DFT results

Q: What does r2SCAN meta-GGA give for B2 Ba2 Ca1 O6 in R-3m, no. 166?
A: The cell volume per atom is 13.8 Å3/atom.
Experiment gives B2 Ba2 Ca1 O6 (C2/m) a volume of 13.76 Å³/atom (diffraction).